{"formula": "Ti6O", "sg": "Cmmm", "xc": "r2SCAN meta-GGA", "lattice constant a [Å]": 4.455, "lattice constant b [Å]": 8.170, "lattice constant c [Å]": 5.745, "density [g/cm³]": 4.815, "mean distance to the nearest neighbour [Å]": 2.185}
{"formula": "calcium nitride bromide", "sg": "R-3m", "xc": "DFT (PBEsol)", "lattice constant a [Å]": 3.668, "lattice constant c [Å]": 20.46, "density [g/cm³]": 3.636, "mean distance to the nearest neighbour [Å]": 2.593, "mean distance from Ca to its 3 nearest neighbours [Å]": 2.440, "measured": "a = 3.717, c = 21.558 Å"}
{"formula": "Rb2In2PbSn", "sg": "P4mm", "xc": "r2SCAN meta-GGA", "lattice constant a [Å]": 4.958, "lattice constant c [Å]": 8.956, "density [g/cm³]": 5.478, "mean distance to the nearest neighbour [Å]": 3.281, "shortest distance from Rb to its first shell of neighbours [Å]": 3.705, "longest distance from Rb to its first shell of neighbours [Å]": 4.104}
{"formula": "ordered In0.75Al0.25As0.75Sb0.25", "sg": "Pmm2", "case": "at 1 GPa", "xc": "HSE06 hybrid DFT", "lattice constant a [Å]": 4.292, "lattice constant b [Å]": 8.612, "lattice constant c [Å]": 6.043, "density [g/cm³]": 5.338, "mean distance to the nearest neighbour [Å]": 2.574, "shortest distance from As to its first shell of neighbours [Å]": 2.472}
{"formula": "Mn6GaSn2Si3", "sg": "Cmmm", "case": "at 4 GPa", "xc": "DFT (PBEsol)", "lattice constant a [Å]": 3.995, "lattice constant b [Å]": 11.97, "lattice constant c [Å]": 6.217, "density [g/cm³]": 8.057, "mean distance to the nearest neighbour [Å]": 2.441, "shortest distance from Mn to its first shell of neighbours [Å]": 2.365}
{"formula": "KSeO4", "sg": "P-1", "xc": "DFT (PBEsol)", "lattice constant a [Å]": 5.315, "lattice constant b [Å]": 6.124, "lattice constant c [Å]": 6.974, "density [g/cm³]": 2.864, "mean distance to the nearest neighbour [Å]": 1.775}
{"formula": "PdSe2", "sg": "P21/c", "case": "+2% biaxial strain in the (001) plane", "xc": "rVV10", "lattice constant a [Å]": 4.317, "lattice constant b [Å]": 6.044, "lattice constant c [Å]": 6.066, "density [g/cm³]": 6.324, "mean distance to the nearest neighbour [Å]": 2.486, "shortest distance from Pd to its first shell of neighbours [Å]": 2.526, "measured": "unstrained PdSe2 (distorted pyrite-type orthorhombic, Pbca): density 6.77 g/cm³"}
{"formula": "tetragonal double perovskite barium yttrium tantalate", "xc": "HSE06 hybrid DFT", "lattice constant a [Å]": 5.952, "lattice constant c [Å]": 8.466, "density [g/cm³]": 7.091, "mean distance to the nearest neighbour [Å]": 2.185}
{"formula": "HgTl2Cl2", "sg": "I4/mmm", "xc": "r2SCAN meta-GGA", "lattice constant a [Å]": 5.235, "lattice constant c [Å]": 13.24, "density [g/cm³]": 6.225, "mean distance to the nearest neighbour [Å]": 3.226}
{"formula": "BaMnGe", "sg": "P4/nmm", "case": "at 1 GPa", "xc": "DFT (PBEsol)", "lattice constant a [Å]": 3.972, "lattice constant c [Å]": 9.920, "density [g/cm³]": 5.622, "mean distance to the nearest neighbour [Å]": 2.696, "shortest distance from Ba to its first shell of neighbours [Å]": 3.263, "longest distance from Ba to its first shell of neighbours [Å]": 3.263, "measured": "BaMnGe (P4/nmm) at ambient pressure: a = 4.521, c = 7.906 Å (diffraction)"}
{"formula": "InGaAl2P4", "sg": "P-42m", "case": "+0.8% uniaxial strain along [001]", "xc": "r2SCAN meta-GGA", "lattice constant a [Å]": 5.565, "lattice constant c [Å]": 5.599, "density [g/cm³]": 3.470, "mean distance to the nearest neighbour [Å]": 2.398, "shortest distance from In to its first shell of neighbours [Å]": 2.518, "longest distance from In to its first shell of neighbours [Å]": 2.518}
{"formula": "W2TiSi2C5", "sg": "R3m", "case": "+3% uniaxial strain along [0001]", "xc": "r2SCAN meta-GGA", "lattice constant a [Å]": 3.128, "lattice constant c [Å]": 42.74, "density [g/cm³]": 7.315, "mean distance to the nearest neighbour [Å]": 1.960, "shortest distance from Ti to its first shell of neighbours [Å]": 1.990, "longest distance from Ti to its first shell of neighbours [Å]": 2.192}
{"formula": "ordered In0.4Al0.6As0.6P0.4", "sg": "Imm2", "case": "at 4 GPa", "xc": "r2SCAN meta-GGA", "lattice constant a [Å]": 4.009, "lattice constant b [Å]": 4.009, "lattice constant c [Å]": 28.39, "density [g/cm³]": 4.349, "mean distance to the nearest neighbour [Å]": 2.430, "shortest distance from P to its first shell of neighbours [Å]": 2.377}
{"formula": "ordered ZnSe0.25Te0.75", "sg": "R3m", "xc": "r2SCAN meta-GGA", "lattice constant a [Å]": 4.250, "lattice constant c [Å]": 41.56, "density [g/cm³]": 5.542, "mean distance to the nearest neighbour [Å]": 2.572}
{"formula": "CaLa2SnN", "sg": "P4/mmm", "xc": "r2SCAN meta-GGA", "lattice constant a [Å]": 5.093, "lattice constant c [Å]": 4.949, "density [g/cm³]": 5.829, "mean distance to the nearest neighbour [Å]": 2.718}
{"formula": "GaAlN2", "sg": "R3m", "xc": "r2SCAN meta-GGA", "lattice constant a [Å]": 3.137, "lattice constant c [Å]": 15.37, "density [g/cm³]": 4.742, "mean distance to the nearest neighbour [Å]": 1.902, "shortest distance from Al to its first shell of neighbours [Å]": 1.883, "longest distance from Al to its first shell of neighbours [Å]": 1.906}
{"formula": "Li2HfF6", "sg": "P-31m", "xc": "r2SCAN meta-GGA", "lattice constant a [Å]": 4.915, "lattice constant c [Å]": 4.598, "density [g/cm³]": 5.288, "mean distance to the nearest neighbour [Å]": 1.996, "measured": "a = 4.975, c = 4.645 Å (293 K, diffraction)"}
{"formula": "ordered BaGaTa0.5Nb0.5O5", "sg": "P-1", "xc": "r2SCAN meta-GGA", "lattice constant a [Å]": 5.837, "lattice constant b [Å]": 5.935, "lattice constant c [Å]": 7.542, "density [g/cm³]": 6.155, "mean distance to the nearest neighbour [Å]": 1.979, "shortest distance from Nb to its first shell of neighbours [Å]": 1.957}
{"formula": "copper(I) perrhenate", "sg": "I-4", "xc": "DFT (PBEsol)", "lattice constant a [Å]": 5.970, "lattice constant c [Å]": 8.500, "density [g/cm³]": 3.440, "mean distance to the nearest neighbour [Å]": 1.787, "measured": "CuReO4 (phase not stated): density 5.7 g/cm³"}
{"formula": "ordered Hg0.75Zn0.25Te", "sg": "R3m", "xc": "r2SCAN meta-GGA", "lattice constant a [Å]": 4.564, "lattice constant c [Å]": 44.86, "density [g/cm³]": 7.249, "mean distance to the nearest neighbour [Å]": 2.770}
{"formula": "In2PbGeTe2", "sg": "Cm", "xc": "rVV10", "lattice constant a [Å]": 7.792, "lattice constant b [Å]": 4.498, "lattice constant c [Å]": 12.69, "density [g/cm³]": 5.830, "mean distance to the nearest neighbour [Å]": 2.815, "β of the conventional cell [°]": 101.7}
{"formula": "MgZrN2", "sg": "I41/amd", "case": "-1% biaxial strain in the (001) plane", "xc": "r2SCAN meta-GGA", "lattice constant a [Å]": 4.412, "lattice constant c [Å]": 9.285, "density [g/cm³]": 5.274, "mean distance to the nearest neighbour [Å]": 2.208, "shortest distance from N to its first shell of neighbours [Å]": 2.208, "longest distance from N to its first shell of neighbours [Å]": 2.420}
{"formula": "Sc3Co2Sn", "sg": "P4/mmm", "xc": "DFT (PBEsol)", "lattice constant a [Å]": 3.069, "lattice constant c [Å]": 10.85, "density [g/cm³]": 6.035, "mean distance to the nearest neighbour [Å]": 2.725, "mean distance from Co to its 13 nearest neighbours [Å]": 2.830}
{"formula": "CdPbGeO4", "sg": "Pmc2_1", "case": "+1.6% biaxial strain in the (100) plane", "xc": "r2SCAN meta-GGA", "lattice constant a [Å]": 3.263, "lattice constant b [Å]": 10.09, "lattice constant c [Å]": 6.074, "density [g/cm³]": 7.580, "mean distance to the nearest neighbour [Å]": 2.100, "shortest distance from Ge to its first shell of neighbours [Å]": 1.905}